First-principles data

1. CeRh4Zn3 (space group R-3m): r2SCAN meta-GGA density 10.32 g/cm³, energy above competing phases 31 meV/atom, cohesive energy 4.34 eV/atom, states at Fermi level 0.35 per eV per atom
2. Mg6TlIn3 (space group P2_1/m): r2SCAN meta-GGA spin polarisation of the current, negative for the minority spin 0.00 %, lowest plasma frequency of any direction 5.89 eV, highest plasma frequency of any direction 6.85 eV, resistivity times mean free path 12.5 10⁻¹⁶ Ω m², resistivity times mean free path, along the best axis 11.3 10⁻¹⁶ Ω m², resistivity times mean free path, along the worst axis 14.3 10⁻¹⁶ Ω m²
3. Ba3Cu2O5 (space group Immm): r2SCAN+U density 6.31 g/cm³, energy above competing phases 25 meV/atom
4. spinel MgSc2Te4: r2SCAN+rVV10 density 4.74 g/cm³, energy above competing phases 8 meV/atom, cohesive energy 4.21 eV/atom
5. Sn2Se3 (space group P-3m1): r2SCAN+rVV10 shear modulus 17 GPa, Young's modulus 45 GPa
6. Sc3SbTe2 (space group Immm): the bands' velocities (r2SCAN, with PBEsol's spin-orbit correction) plasma energy in r2SCAN, with any correction for spin-orbit coupling 4.11 eV
7. trigonal trimagnesium diarsenide, (10-12)-oriented surface: r2SCAN meta-GGA surface energy 0.62 J/m²
8. Sc4PdZn3 (space group Im-3m), spin-orbit: if heavy: phonons alone in r2SCAN, at 300 K phonon-limited resistivity at 300 K 39.01 μΩ cm, mean free path of electrons at 300 K in r2SCAN, with any correction for spin-orbit coupling 4.3 nm
9. Cu2MgSiSeS3 (space group Cm): r2SCAN+rVV10 calculated Kane energy of the transition across the least direct gap 2.03 eV
10. In3Se2S2 (space group C2/m), (201)-oriented surface: r2SCAN+rVV10 work function 4.16 eV
11. PrHfF7 (space group P21): r2SCAN0 (remark: without LO-TO splitting) highest zone-center phonon frequency 651 cm⁻¹
12. rock-salt tin monotelluride (space group Fm-3m): r2SCAN+rVV10, at 300 K with vibrations volume at 300 K with vibrations by r2SCAN 32.40 Å³ per atom [expt.: volume 31.11 Å³/atom (diffraction)]